DFT results

formula	symmetry	system	theory	remark	total magnetic moment per atom [μB per atom]	measured
SnMnO<sub>4</sub>	Cmmm	-	PBE	-	0.50	-
FeCu<sub>2</sub>SiTe<sub>4</sub>	Fmm2	+1.6% (001) biaxial strain	PBE0	-	0.00	-
β-Co	-	-	PW91	-	1.63	saturation moment per atom = 1.7 μB (fcc, approximate value)
Co<sub>3</sub>MgO<sub>4</sub>	P3m1	-	r²SCANh	not the ground state	1.12	-
CaCu5-type LaCo5	P6/mmm	-1.2% biaxial strain in the (11-20) plane	PBEsol	-	1.12	unstrained LaCo5 (CaCu5 type, P6/mmm): saturation moment per atom = 1.18 μB (4.2 K)
Al<sub>2</sub>CuCo	P4/mmm	-0.75% [100] uniaxial strain	AM05	-	0.03	-
MgMnTe2	P-4m2	+1.2% uniaxial strain along [001]	LDA	-	0.00	-
VMgPBr	P4/mmm	-	revPBE	-	0.00	-
NiSrOS	Pmmm	-	BLYP	doubtful	0.15	-
GdAu	Pm-3m	-	LDA	-	3.52	-
Sn<sub>3</sub>MnNaO<sub>8</sub>	Cm	-	PBE+U	-	0.31	-
CoNi2Pt	P2/m	-	PBEsol	-	0.88	-
Ge<sub>2</sub>VSbTe<sub>5</sub>	P3m1	-	HSE06	-	0.22	-
CoCdO<sub>2</sub>	P-4m2	+1% [110] uniaxial strain	PBE	-	0.00	-
Ga<sub>10</sub>Co<sub>3</sub>Eu<sub>2</sub>	P4/mbm	-	PBE+U	-	0.00	-
AlFe<sub>2</sub>Mn	I4/mmm	3 GPa	PBEsol	-	0.00	AlFe2Mn (Fm-3m) at ambient pressure: saturation moment per atom = 0.3425 μB (2 K, spontaneous magnetization)